Benchmark for C2H18CdN2O12S2 (P-1)

Volume: calculated: r2SCAN+rVV10 8.77 Å³/atom; PET-OMat-S+D3(BJ) (machine-learned potential) 9.026 Å³/atom; r2SCAN+D3(BJ) 8.81 Å³/atom; HSE06+D3 8.831 Å³/atom; rVV10 9.058 Å³/atom; PET-OMAD-S+D3(BJ) (machine-learned potential) 8.695 Å³/atom | measured: 9.09 Å³/atom (293 K, diffraction)